First-principles data

1. ZnS in #160, (0001) biaxial strain, ε = +4.5%: HSE06 average volume per atom 21.2 A^3/atom [lab value: unstrained ZnS (16-layer polytype, P63mc): volume = 19.78 Å³/atom (diffraction)]
2. Mo2Au in Fmmm: rSCAN density of electronic states g(E) within roughly 0.4 eV on either side of the Fermi level 0.714 states/eV per atom
3. α-SeO2: rVV10 average volume per atom 15.1 A^3/atom [lab value: volume = 14.75 Å³/atom (286 K, diffraction)]
4. TiZnB in P-3m1: r2SCAN formation enthalpy -0.58 eV/atom
5. Ru3ZnAl4 in #47: HSE06 calculated band-gap energy 0.00 eV
6. As2S3 in Pmn21: HSE06+D3(BJ) lowest optical phonon frequency at Γ (imaginary shown as negative) 45.66 1/cm
7. CaMg6La in P-6m2: PET-OMat-S (machine-learned potential) GH 14.40 GPa, VRH-averaged elastic modulus E 37.58 GPa, second-order elastic constant C11 49.61 GPa, second-order elastic constant C12 28.96 GPa, second-order elastic constant C13 15.99 GPa, second-order elastic constant C33 67.84 GPa
8. Y2ZrAl6 in P6/mmm: PET-OMat-S (machine-learned potential) lowest optical phonon frequency at Γ (imaginary shown as negative) 120.4 1/cm
9. ZnNi2AuN in #123: r2SCAN+rVV10 density of electronic states g(E) within roughly 0.2 eV on either side of the Fermi level 0.518 states/eV per atom
10. Zn4SSe2Te in R3m: PBEsol formation enthalpy -0.60 eV/atom
11. Zn2GeTe4 in I-42m, -1.5% uniaxial strain along [100]: B3PW91 calculated smallest direct gap 2.083 eV
12. Ti2AgCu in #99: PBEsol density of electronic states g(E) within roughly 0.4 eV on either side of the Fermi level 0.604 states/eV per atom
13. CrAg8 in I4/mmm: PBEsol bulk modulus 117 GPa
14. LiSrSb in P4/nmm: PBEsol average volume per atom 26.9 A^3/atom [lab value: LiSrSb (Pnma): volume = 27.29 Å³/atom (diffraction)]
15. KGaTe2 in #140: PET-MAD-S 1.6 (machine-learned potential) formation enthalpy -0.87 eV/atom
16. YFe2GeSi in #107, (001) biaxial strain, ε∥ = +1.5%, ε⊥ = 0: r2SCAN (remark: doubtful: it relaxed to a cell whose proportions differ from the given one's by over 8%) density of electronic states g(E) within roughly 0.2 eV on either side of the Fermi level 0.319 states/eV per atom, spin polarization near EF -3.79 %, maximum spin magnetic moment on a single atom 2.748 Bohr magnetons, strain energy per atom 6.286 meV per atom, mean in-plane stress σ∥ (positive = tensile) 3.969 GPa
17. InAlP2 in #115, (110) biaxial strain, ε = +1.5%: HSE06 calculated smallest direct gap 2.383 eV [lab value: Al0.5In0.5P (alloy, F-43m): smallest direct gap = 2.61 eV (film, 6e+17 carriers per cm³, p-type cladding layer in laser structure, photoreflectance)]
18. GaAl6Sb7 in I-4m2: PBEsol (remark: doubtful) static relative permittivity 14.0
19. K5AuO2Se in #123: MACE-MPA-0+D3(BJ) (machine-learned potential) formation enthalpy -1.19 eV/atom
20. SnGeC in #22: HSE06 calculated band-gap energy 0.00 eV
21. NbMn4Mg in #216: r2SCAN formation enthalpy 0.13 eV/atom
22. HP1-SiS2, uniaxial strain ∥ [010]: +1.6%: HSE06+D3 unit-cell edge length a 6.322 Å, b-axis lattice constant 8.021 Å, unit-cell parameter c 5.834 Å, ρ 2.124 g/cc, nearest-neighbor distance averaged over all atoms 2.123 Å, minimum distance from Si to its nearest neighbors 2.121 Å [lab value: unstrained SiS2 (orthorhombic, Ibam): density = 2.02 g/cm³]
23. Ba2Ca2IBr7 in Cm: HSE06+D3(BJ) formation enthalpy -2.46 eV/atom
24. La2Rh in R-3m, -2.4% biaxial strain in the (0001) plane: MS2 density of electronic states g(E) within roughly 0.2 eV on either side of the Fermi level 1.039 states/eV per atom, mean magnitude of the group velocity on the Fermi surface 3.456 10⁵ m/s